DFT results

formula	space group	system	method	remark	result	experiment
Ge4S2SeTe	-	neutral Ge vacancy (next to 2 S and 1 Te) in a sheet, 32-atom cell	DFT-PBEsol	-	distance between the outermost atomic planes 2.989 angstrom; mean radial shift ⟨Δr⟩ of the defect's first neighbours (negative if inward) 0.280 angstrom; greatest distance moved by any host atom 0.358 angstrom	-
monoclinic ZrHf2STe5	Cm, no. 8	-	r²SCAN+rVV10	-	average DOS within approximately ±0.4 eV of the Fermi level 0.204 states/eV per atom	-
(010) C54-titanium disilicide surface	-	4.1 Å thick	DFT (LDA)	-	work function 4.7 eV	TiSi2 (Fddd): work function = 3.95 eV
LaRu3Si2	P6/mmm	-	SCAN	-	average DOS within approximately ±0.4 eV of the Fermi level 0.776 states/eV per atom	-
monoclinic Bi2Sb2S3Te3	Cm, no. 8	-	DFT (LDA)	doubtful	effective mass of electrons 0.22 m_e	-
ZrTaMoWSi8	P2	-	PET-OMAD-S (machine-learned potential)	-	E_form -0.5 eV/atom	-
CdNiTiTe4	R3m	sheet, 1 layer	DFT (LDA)	-	calculated bandgap 0.0 eV	-
hexagonal Mo3WSe8	P-6m2, no. 187	Sn_Mo defect (site 1 of 2), sublattice concentration 1/9	r²SCAN+D3(BJ)	-	lattice parameter along the a axis 3.343 angstrom; length of lattice vector c 25.97 angstrom; average nearest-neighbor distance at the 6-coordinate dopant site 2.700 angstrom; relative change in volume per atom 2.248 %	-
LiTiO2	I41/amd	neutral Li vacancy, 32-atom cell	DFT-r2SCAN	-	average DOS within approximately ±0.4 eV of the Fermi level 0.350 states/eV per atom	-
(100) tetragonal AlIn2Sb3 surface	I-4m2, no. 119	9.2 Å thick	DFT-PBE	-	IP 4.6 eV	-
orthorhombic TiSi (titanium monosilicide)	Cmmm, no. 65	(100) face, 7.2 Å thick	DFT (LDA)	doubtful	average DOS within approximately ±0.2 eV of the Fermi level 0.709 states/eV per atom	-
triclinic MoWTe2SSe	P1, no. 1	-	HSE06@PBE	-	calculated widest band gap in the vicinity of the Fermi level 1.097 eV; calculated energy of the lowest unoccupied state relative to the highest occupied state 1.097 eV	-
WMo2S3Se3	Cm	sheet, 2 layers	PBE+D3(BJ)	-	harmonic mean of the directional hole effective masses 1.156 m_e	-
rhombohedral Si2CGe	R3m, no. 160	B_C defect, sublattice concentration 1/16	DFT-PBEsol	-	lattice parameter along the a axis 3.349 angstrom; length of lattice vector c 18.20 angstrom; average nearest-neighbor distance at the 4-coordinate dopant site 2.026 angstrom; relative change in volume per atom 0.576 %	-
monoclinic NbOI2 (niobium oxydiiodide)	C2, no. 5	2D sheet, 3 monolayers	PBE+D3(BJ)	-	calculated bandgap 0.8 eV	NbOI2 (C2): optical gap = 1.74 eV (nanostructure, 100 nm, optical absorption)
monoclinic ZnSnO3 (zinc tin trioxide)	C2/m, no. 12	In_Sn defect, sublattice concentration 1/6	DFT-PBEsol	-	lattice parameter along the a axis 11.07 angstrom; lattice constant b 3.236 angstrom; length of lattice vector c 8.020 angstrom; average nearest-neighbor distance at the 6-coordinate dopant site 2.169 angstrom; relative change in volume per atom -0.846 %	-
ScTaB2	Pmn21	-	PET-OMAD-S (machine-learned potential)	-	bulk modulus B0 182 GPa	-
monoclinic Si7Ge	Cm, no. 8	-	DFT-PBE	-	mean interatomic distance between germanium and its 4 nearest neighbouring atoms 2.412 angstrom; mean interatomic distance between silicon and its 4 nearest neighbouring atoms 2.381 angstrom	-
In2AlAs2Sb	P3m1	under -1.6% of biaxial strain in the (0001) plane (on the ordered crystal's own axes)	DFT-HSE06	-	calculated energy of the lowest unoccupied state relative to the highest occupied state 0.187 eV	-
cubic Si3Ge5	P-43m, no. 215	Si_i^0 defect, 32-atom supercell, Si-rich conditions	DFT-PBE	-	E_f 3.7 eV	-
(001) monoclinic NiCoSi2 surface	P2_1, no. 4	17.9 Å thick	DFT-r2SCAN	-	surface energy γ 1.4 J/m2	-
orthorhombic MoSiO4	Cmmm, no. 65	-	DFT-PBE	without LO-TO splitting	maximum zone-center phonon frequency (no LO-TO splitting) 851 cm⁻¹	-
monoclinic ScBN2	C2/m, no. 12	-	SevenNet-0 (machine-learned potential)	-	E_form -1.2 eV/atom	-
wurtzite ZnO	P63mc	neutral Li interstitial, 36-atom cell	DFT-PBE	-	greatest distance moved by any host atom 0.151 angstrom	-
(110) cubic CrMnGe2 surface	Fm-3m, no. 225	6.2 Å thick	DFT (LDA)	-	average DOS within approximately ±0.2 eV of the Fermi level 0.913 states/eV per atom; spin polarization near the Fermi level -17.96 %; largest local spin magnetic moment μ_spin 1.978 Bohr magnetons	-
cubic Cu2O (dicopper oxide)	Pn-3m, no. 224	(111) face, 4.9 Å thick	MACE-MPA-0 (machine-learned potential)	-	surface energy γ 0.8 J/m2	-
orthorhombic InB2P3	Imm2, no. 44	-	DFT-PBEsol	-	V/N 15 A^3/atom	-
monoclinic AlHf5N8	Pm, no. 6	dopants on nearby sites	DFT-PBEsol	-	minimum distance between the two aluminum atoms 3.672 angstrom	-
WMoGeSi3	Amm2	(010) surface, 6.8 Å film	vdW-DF-cx	doubtful: it includes the strain energy of another functional's geometry	surface energy γ 2.5 J/m2	-
monoclinic Al6P4SbAs	Cm, no. 8	-	PET-OMat-S (machine-learned potential)	-	V/N 23 A^3/atom	-
BeO	P42/mnm	(001) surface, 9.4 Å film	RPBE+D3	doubtful: it includes the strain energy of another functional's geometry	surface energy γ 2.5 J/m2	-
orthorhombic Al2CuAg	Imm2, no. 44	-	EAM (force field)	doubtful: it relaxed to a cell whose proportions differ from the given one's by over 8%	bulk modulus B0 111 GPa	-